Crystal & Space group & Functional & B$_{0}$ [GPa] & experiment \\
\hline
MnP-type nickel monosilicide & - & vdW-DF3-opt2 & 172 & bulk modulus 165 GPa (powder, 300 K, synchrotron X-ray diffraction in a diamond anvil cell) \\
alpha-BeH2 & Ibam & optB86b-vdW, Reuss's bound, as under hydrostatic pressure & 26 & - \\
cubic Hf3N4 & I-43d & r2SCANh & 221 & bulk modulus 227 GPa (powder, compression measurements) \\
chalcopyrite CuGaSe2 & I-42d & DFT (PBE) & 60 & bulk modulus 71 GPa (chalcopyrite) \\
rock-salt lanthanum monotelluride & Fm$\bar{3}$m, cubic & vdW-DF2 & 46 & bulk modulus 60.6 GPa \\
Zr$_{2}$InC MAX phase & - & DFT (PBEsol) & 129 & bulk modulus 127 GPa (MAX phase) \\
mullite-type PbAlO(BO$_{3}$) & - & r2SCAN+D3 & 92 & - \\
rhenium tetraboride & P6$_{3}$/mmc, hexagonal & BLYP & 283 & - \\
AlB2-type CrB2 & P6/mmm & MS2 & 251 & bulk modulus 228 GPa \\
HgIn2Te4 & I-42m & rev-vdW-DF2 & 28 & bulk modulus 29.9 GPa (defect stannite, single crystal, 77 K, ultrasonic) \\
magnesite (magnesium carbonate) & - & revTPSS, Reuss's bound, as under hydrostatic pressure & 106 & bulk modulus 111 GPa (magnesite, single crystal, K0' = 4, high-pressure X-ray diffraction) \\
1T-stannic sulfide & - & optB88-vdW, under hydrostatic pressure & 26 & bulk modulus 29 GPa (berndtite, single crystal, isothermal, linear P-V fit to 5 GPa, static compression) \\